Formula & Symmetry & Method & Remark & Volume [Å³/atom] & lab value \\
\hline
orthorhombic HgSO4 & Pmn2_1 & LDA & - & 12.3 & volume = 12.59 Å³/atom (diffraction) \\
monoclinic Al3In5Ga2As10 (aluminum indium gallium arsenide) & Pm & GGA-PBEsol & - & 25.4 & - \\
cubic Al3BN4 & P-43m & PET-OMat-S (machine-learned potential) & - & 9.4 & - \\
orthorhombic Ti-Cu-Al compound Ti2CuAl & Pmmm & EAM (force field) & doubtful: it relaxed to a cell whose proportions differ from the given one's by over 8% & 16.1 & - \\